Computed values

γ-InSe, at 3 GPa by PET-OMat-S+D3(BJ) (machine-learned potential) (remark: without LO-TO splitting) -> ω_max(Γ) 235 cm⁻¹; vs observed: InSe (gamma (layered), R3m) at ambient pressure: highest zone-centre phonon 227 cm⁻¹ (Raman)
AuAsCO (space group #11) by r2SCAN+D3(BJ) (remark: without LO-TO splitting) -> ω_max(Γ) 1992 cm⁻¹
GaAl3P2As2 (space group #25), at 3 GPa by r2SCAN (remark: without LO-TO splitting) -> ω_max(Γ) 463 cm⁻¹
Ga4AlAs3Sb2 (space group R3m), +2.4% biaxial strain in the (10-10) plane by GAM (remark: doubtful: differences from other cells or methods may come from unequal k-meshes, smearings or other settings; without LO-TO splitting) -> ω_max(Γ) 312 cm⁻¹
Sc2ZnO4 (space group R3m), at 4 GPa by PBEsol (remark: without LO-TO splitting) -> ω_max(Γ) 681 cm⁻¹
CrPdNi4 (space group F-43m), on the lattice of WPdNi4 by PET-OMat-S (machine-learned potential) (remark: without LO-TO splitting) -> ω_max(Γ) 421 cm⁻¹
FrTl2NbS4 (space group #121), +1.6% uniaxial strain along [110], other dimensions held by PBEsol (remark: without LO-TO splitting) -> ω_max(Γ) 418 cm⁻¹
KLiZnSe2 (space group I-4m2) by PET-OMAD-S (machine-learned potential) (remark: without LO-TO splitting) -> ω_max(Γ) 386 cm⁻¹
Al2S3 (space group #60), on the lattice of Ga2S3 by PBEsol (remark: without LO-TO splitting) -> ω_max(Γ) 407 cm⁻¹
In3GaP3As (space group #8), -2.4% biaxial strain in the (001) plane by PBEsol (remark: without LO-TO splitting) -> ω_max(Γ) 365 cm⁻¹
skutterudite IrSb3, -2.4% biaxial strain in the (111) plane by PBEsol (remark: without LO-TO splitting) -> ω_max(Γ) 227 cm⁻¹
NbRu2Pt (space group P4/mmm), +1.12% shear strain between [100] and [001] by PET-OMat-S (machine-learned potential) (remark: without LO-TO splitting) -> ω_max(Γ) 197 cm⁻¹